| Formula | Space group | observed | Method | Magnetic moment [μB/atom] |
|---|---|---|---|---|
| MnPtZn2 | Fm-3m | - | r²SCAN | 1.0 |
| Np2VCl8 | C2/m | - | r2SCAN+U+rVV10 | 0.5 |
| HfMnRh4Zn2 | P4/mmm | - | r²SCAN | 0.0 |
| tetragonal Co2Rh4GaAl | P4/mmm, tetragonal | - | r²SCAN | 0.8 |
| monoclinic K3La2PaS6 | C2/m, monoclinic | - | r2SCAN+rVV10 | 0.0 |
| trigonal FrMo(SO4)2 | P-3, trigonal | - | r2SCAN+U | 0.2 |
| monoclinic Na2GdOsO6 | C2/m, monoclinic | - | r²SCAN | 0.0 |
| tetragonal LaSc4Mg5 | P4/mmm, tetragonal | - | r²SCAN | 0.0 |
| cubic HfMnRuPt | F-43m, cubic | - | r²SCAN | 1.2 |
| orthorhombic VCo6Ga5 | Cmmm, orthorhombic | - | r²SCAN | 0.0 |
| orthorhombic VTc2O9 | Cmc2_1, orthorhombic | - | r2SCAN+rVV10 | 0.0 |
| tetragonal V4Ir5Ga | P4/mmm, tetragonal | - | r²SCAN | 0.0 |
| hexagonal CeCuSi | P6_3/mmc, hexagonal | net moment 0.4 μB/atom (roughly, extrapolated to zero field, at 4.2 K, by high-field magnetisation, on a powder) | r²SCAN | 0.4 |
| monoclinic AgRhF6 | P2_1/c, monoclinic | - | r²SCAN | 0.2 |
| NaCrSnSe4 | Pm | - | r2SCAN+rVV10 | 0.0 |
| orthorhombic Ba3Sr4Ca | Immm, orthorhombic | - | r²SCAN | 0.0 |